Sr2HfPbO6 (space group Fm-3m) by r²SCAN => volume 14 Å3/atom
bcc Nb by MACE-MPA-0 (machine-learned potential) => volume 18 Å3/atom; vs experiment: volume = 18.56 Å³/atom (diffraction)
HfSiC2 (space group P-4m2) by PET-OMat-S (machine-learned potential) => volume 13 Å3/atom
ZrS2 (zirconium sulfide) (space group #137) by PET-OMAD-S (machine-learned potential) => volume 20 Å3/atom
A15 Nb3Au by PBEsol => volume 17 Å3/atom; vs experiment: volume = 17.66 Å³/atom (diffraction)
AgAsO2 (space group #99) by PBE+D3(BJ) => volume 13 Å3/atom
HfZr2NbSe8 (hafnium zirconium niobium selenide) (space group #25) by PBE => volume 24 Å3/atom
CoSnS3 (space group R3c), spins ferromagnetic by PBE => volume 18 Å3/atom
Ga2Al2As3Sb (space group Pm) by MACE-MPA-0 (machine-learned potential) => volume 25 Å3/atom
SnGe2SiO8 (space group #47), +1.5% biaxial strain in the (001) plane by MACE-MPA-0 (machine-learned potential) => volume 10 Å3/atom
In3GaSb2As2 (space group #160) by vdW-DF-C09 => volume 31 Å3/atom
Mn-Fe-Co compound MnFeCo6 (space group #123), +1.6% biaxial strain in the (110) plane by MEAM (force field) => volume 11 Å3/atom